Calculated properties

With DFT (PBEsol), we obtain for Sn2CSi5 (Cmm2) (at 1 GPa) a theoretical band gap of 0.00 eV. With DFT (r2SCAN), we obtain for Ca (Im-3m) a density of states within about 0.2 eV of the Fermi level of 1.416 states/eV per atom. With DFT (r2SCAN), we obtain for a two-dimensional (2D) nanosheet of In2GaSb3S9 (remark: doubtful) an ionization energy of 5.80 eV. Calculations on NaLiNi2O4 (P2/m) with DFT (PBE) yield a volume of 9.4 Å³/atom. Calculations on bixbyite gallium(III) oxide with MACE-MPA-0 (machine-learned potential) yield an energy of formation of -1.99 eV/atom. When Ga2O3 (monoclinic, C2/m) is measured, the formation enthalpy is -1089.1 kJ/mol, or -2.2576 eV/atom (298 K). With HSE06@PBE, we obtain for hexagonal ordered W0.75Mo0.25S2 (P-6m2) (+2.25% shear, axes [1-100] and [0001]) a theoretical band gap of 1.30 eV. Measurements on W0.75Mo0.25S2 (alloy, P63/mmc) find a band gap of 2.27 eV (1 layer, 300 K, scanning tunnelling spectroscopy). With DFT (r2SCAN), we obtain for monoclinic ordered Zr0.5Ti0.5CoSi2 (Pm) a density of states within about 0.2 eV of the Fermi level of 0.483 states/eV per atom. Calculations on Cu6TaVSe8 (P-4m2) (+1% biaxial strain in the (001) plane) with MACE-MPA-0 (machine-learned potential) yield an energy relative to the unstrained cell of 1.063 meV/atom and a mean in-plane stress, positive in tension of 0.728 GPa. Calculations on tetragonal TiRuIrAl (P4mm) (+3.6% biaxial strain parallel to (110), zero out-of-plane strain) with DFT (r2SCAN) yield a theoretical band gap of 0.00 eV. Calculations on trigonal Na5Pb2O6 (P-31m) with DFT-LDA yield a density of states within about 0.4 eV of the Fermi level of 0.124 states/eV per atom. Calculations on In4AlP5 (Imm2) (-2.4% biaxial strain in the (100) plane) with HSE06@PBE yield a theoretical band gap of 1.64 eV. As measured, Al0.2In0.8P (P63mc) has a band gap of 1.8 eV (nanostructure, 300 K, broad cathodoluminescence peak assigned to the shell). Calculations on LaYAl2O6 (P4/mmm) (-1.5% biaxial strain in the (001) plane) with PW91 yield a theoretical smallest direct gap of 2.996 eV.